At the DFT-r2SCAN level, ZrP (R3m, no. 160) (remark: doubtful) shows a room-temperature resistivity of 38.7 micro-ohm cm.
At the DFT-r2SCAN level, CuMgSr2 (P4mm, no. 99) (with the lattice vectors of Sr2MgAg) shows a room-temperature resistivity of 24.0 micro-ohm cm.
At the DFT-PBEsol level, Ru7Nb (Cmm2, no. 35) shows a room-temperature resistivity of 20.2 micro-ohm cm.
At the DFT-PBEsol level, CuRh3Mg4 (R-3m, no. 166) shows a room-temperature resistivity of 7.5 micro-ohm cm.
At the DFT-r2SCAN level, ZnTi2Sb3 (P-4m2, no. 115) shows a room-temperature resistivity of 49.5 micro-ohm cm.
At the DFT-PBEsol level, Al2RuTi3N2 (P3m1, no. 156) shows a room-temperature resistivity of 101.5 micro-ohm cm.
According to DFT-PBEsol, TaCu (Pmmn) has a room-temperature resistivity of 22.2 micro-ohm cm.
According to DFT-PBEsol, MoTa2Zr (P4/mmm, no. 123) has a room-temperature resistivity of 26.5 micro-ohm cm.
According to DFT-r2SCAN, RhB (P-6m2) has a room-temperature resistivity of 55.2 micro-ohm cm.
According to DFT-r2SCAN, Y4SbS3 (I4/mmm, no. 139) has a room-temperature resistivity of 40.6 micro-ohm cm.
At the DFT-PBEsol level, LaCo2B2 (I4/mmm) shows a room-temperature resistivity of 20.6 micro-ohm cm. Experimentally, it has a resistivity of 70 μΩ cm (polycrystal, 300 K, DC four-probe).
According to DFT-PBEsol, GaZn2Rh (P4/mmm, no. 123) has a room-temperature resistivity of 22.4 micro-ohm cm.
At the DFT-PBEsol level, Al2ZnCdLa (I-4m2, no. 119) shows a room-temperature resistivity of 14.9 micro-ohm cm.
At the DFT-PBEsol level, Mo5NbZr2 (C2/m, no. 12) (with the lattice vectors of Ti2NbMo5) shows a room-temperature resistivity of 7.6 micro-ohm cm.
At the DFT-r2SCAN level, Nb5MoC3N3 (P3m1) shows a room-temperature resistivity of 34.9 micro-ohm cm.
According to DFT-r2SCAN, CuW2Ta2 (I4/mmm, no. 139) has a room-temperature resistivity of 36.4 micro-ohm cm.